orthorhombic CaGaO(BO3) in No. 37
functional: r2SCAN
bulk modulus: 88 GPa

Ag2MgGeS4 in I-4
functional: r²SCAN+rVV10
bulk modulus: 64 GPa

hexagonal Ta2NbAlB8 in No. 191
functional: r2SCAN
bulk modulus: 261 GPa

monoclinic LiGeSbSe3 in No. 14
functional: r²SCAN+rVV10
bulk modulus: 27 GPa

inverse perovskite La3InO
functional: r2SCAN
bulk modulus: 70 GPa

monoclinic La6Ga11TaO28 in No. 5
functional: r²SCAN+rVV10
bulk modulus: 142 GPa

rhombohedral NaSr3NbO6 in No. 167
functional: r²SCAN+rVV10
bulk modulus: 105 GPa

tetragonal KBaMg2Si2 in No. 99
functional: r2SCAN
bulk modulus: 32 GPa

orthorhombic K2TiTeS2 in No. 63
functional: r²SCAN+rVV10
bulk modulus: 27 GPa

L10 PdZn in No. 123
functional: r2SCAN
bulk modulus: 162 GPa

tetragonal Fe3Co5 in No. 123
functional: r2SCAN
bulk modulus: 201 GPa

monoclinic MnNi3Ga in No. 12
functional: r2SCAN
bulk modulus: 174 GPa

tetragonal ZnAl2S4 in No. 82
functional: r2SCAN
bulk modulus: 52 GPa

α-CuGaO2
functional: r²SCAN+rVV10
bulk modulus: 179 GPa
observed: bulk modulus 202 GPa (delafossite, powder)

orthorhombic CaBiVO5 in No. 61
functional: r2SCAN
bulk modulus: 76 GPa

tetragonal Ba2Mg5Pb3 in No. 115
functional: r2SCAN
bulk modulus: 34 GPa

triclinic CuWO4 in P-1
functional: r2SCAN
bulk modulus: 117 GPa
observed: bulk modulus 139 GPa

tetragonal ZrGaAl2 in No. 139
functional: r2SCAN
bulk modulus: 111 GPa

triclinic Ca7Ir16VO48 in No. 1
functional: r2SCAN
bulk modulus: 111 GPa

YMoN2 in P63/mmc
functional: r2SCAN
bulk modulus: 239 GPa

orthorhombic Pd9Si2 in No. 62
functional: r2SCAN
bulk modulus: 178 GPa

Ga8SiO14 in Pmc21
functional: r2SCAN
bulk modulus: 95 GPa

LiCr2B6 in P6/mmm
functional: PBEsol
bulk modulus: 226 GPa

trigonal Cu6ZnAl3 in No. 156
functional: r2SCAN
bulk modulus: 112 GPa